| crystal | space group | system | method | remark | result | observed |
|---|---|---|---|---|---|---|
| HfTiSSe3 | - | neutral S vacancy in a sheet, 36-atom cell | DFT (LDA) | - | computed largest Eg near the Fermi energy 0.481 eV; computed HOMO-LUMO gap 0.000 eV | - |
| Li₅AuO₄ | No. 12 | S substitutional on O, site fraction 1/16 | DD-PBE0 | - | computed largest Eg near the Fermi energy 4.553 eV; computed HOMO-LUMO gap 4.553 eV | - |
| SrTa4O11 | P6322 | - | r2SCAN+D3(BJ) | - | computed largest Eg near the Fermi energy 4.082 eV; computed HOMO-LUMO gap 4.082 eV | - |
| wurtz-stannite Ag₂CdGeS₄ | - | Ga substitutional on Ag, site fraction 1/8 | HISS | - | computed largest Eg near the Fermi energy 1.854 eV; computed HOMO-LUMO gap 1.854 eV | undoped Ag2CdGeS4 (orthorhombic): band gap = 2.32 eV |
| Mo3S5Te | - | Se substituting for S (site 3 of 5) in a sheet, 1 in 15 | DFT-HSE06 | - | computed largest Eg near the Fermi energy 2.123 eV; computed HOMO-LUMO gap 2.123 eV | - |
| ordered SnS₁.₂Se₀.₈ | No. 8 | - | HSE06+D3(BJ) | - | computed largest Eg near the Fermi energy 1.625 eV; computed HOMO-LUMO gap 1.625 eV | SnS1.2Se0.8 (alloy, P-3m1): band gap = 1.71 eV (300 K, piezoreflectance) |
| Li2MnTeO6 | C2 | neutral Li vacancy (6-fold site), 30-atom cell | mBEEF | - | computed largest Eg near the Fermi energy 1.942 eV; computed HOMO-LUMO gap 0.000 eV | - |
| Rb₂MgMnF₆ | No. 123 | - | DFT-r2SCAN | not the ground state | computed largest Eg near the Fermi energy 3.381 eV; computed HOMO-LUMO gap 3.381 eV | - |
| Sr2Hf3S8 | C2/m | P substituting for S (site 2 of 3), 1 in 16 | DFT-HSE06 | - | computed largest Eg near the Fermi energy 1.477 eV; computed HOMO-LUMO gap 1.477 eV; total spin magnetic moment of the cell 1 Bohr magnetons; maximum atom-resolved spin moment 0.505 Bohr magnetons | - |
| Sc₅CuS₈ | No. 216 | neutral vacant Sc site (4-fold site), supercell of 28 atoms | BEEF-vdW | - | computed largest Eg near the Fermi energy 1.370 eV; computed HOMO-LUMO gap 0.000 eV | - |
| CaHBr₂ | No. 2 | Te substitutional on Br (site 2 of 2), site fraction 1/16 | DFT-HSE06 | - | computed largest Eg near the Fermi energy 3.342 eV; computed HOMO-LUMO gap 1.511 eV; total spin magnetic moment of the cell 1 Bohr magnetons; maximum atom-resolved spin moment 0.643 Bohr magnetons | - |
| CdC2O4 | P21/c | - | GW (G0W0@r2SCAN) | - | computed largest Eg near the Fermi energy 6.076 eV; computed HOMO-LUMO gap 6.076 eV | - |
| Cd6S4SeTe | P3m1 | - | HSEsol | - | computed largest Eg near the Fermi energy 0.608 eV; computed HOMO-LUMO gap 0.608 eV | - |
| ordered Cd₀.₅Zn₀.₅Te | No. 1 | - | HLE16 | - | computed largest Eg near the Fermi energy 1.742 eV; computed HOMO-LUMO gap 1.742 eV | - |
| Ge₆SSe₃Te₂ | No. 1 | neutral vacant Te site (site 1 of 2), supercell of 36 atoms | DFT-HSE06 | - | computed largest Eg near the Fermi energy 0.426 eV; computed HOMO-LUMO gap 0.426 eV | - |
| strontium stannate (SrSnO₃) | No. 74 | - | DFT-HSE06 | - | computed largest Eg near the Fermi energy 3.530 eV; computed HOMO-LUMO gap 3.530 eV | SrSnO3 (orthorhombic, Pnma): optical gap = 3.88 eV (powder, UV-Vis reflectance) |
| LN-type zinc metatitanate | - | Mn substitutional on Zn, 12.5% Mn substitution | PBEsol+U | - | computed largest Eg near the Fermi energy 2.264 eV; computed HOMO-LUMO gap 2.264 eV | undoped ZnTiO3 (R-3): band gap = 3.1 eV |
| α-zinc orthovanadate | - | Cd substitutional on vanadium, site fraction 1/4 | DSH | doubtful | computed largest Eg near the Fermi energy 2.825 eV | undoped Zn3V2O8 (Cmce): band gap = 2.96 eV (powder, UV-vis absorption edge with integrating sphere) |
| SrSn₂Te₃ | No. 12 | P substitutional on Te (site 1 of 2), site fraction 1/15 | r2SCAN+SOC | - | computed largest Eg near the Fermi energy 0.576 eV; computed HOMO-LUMO gap 0.000 eV | - |
| alpha-zinc phosphide | No. 137 | Se substitutional on Zn (site 3 of 3), site fraction 1/24 | r2SCAN+SOC | - | computed largest Eg near the Fermi energy 0.697 eV; computed HOMO-LUMO gap 0.697 eV | undoped Zn3P2 (P42/nmc): band gap = 1.5 eV (300 K, direct) |
| Si₁₅C | No. 35 | neutral Cu at an interstitial site, supercell of 32 atoms | MS0 | - | computed largest Eg near the Fermi energy 0.306 eV; computed HOMO-LUMO gap 0.000 eV | - |
| LiBC₂O₄F₂ | No. 63 | N substitutional on O (site 1 of 2), site fraction 1/16 | r2SCAN+D3(BJ) | - | computed largest Eg near the Fermi energy 2.785 eV; computed HOMO-LUMO gap 2.785 eV | - |
| CaP2O4H4 | C2/c | neutral H vacancy (site 1 of 2), 66-atom cell | HSE06+D3(BJ) | doubtful | computed largest Eg near the Fermi energy 2.963 eV | - |
| Sc3InGaN5 | R3m | - | SG4 | - | computed largest Eg near the Fermi energy 0.573 eV; computed HOMO-LUMO gap 0.573 eV | - |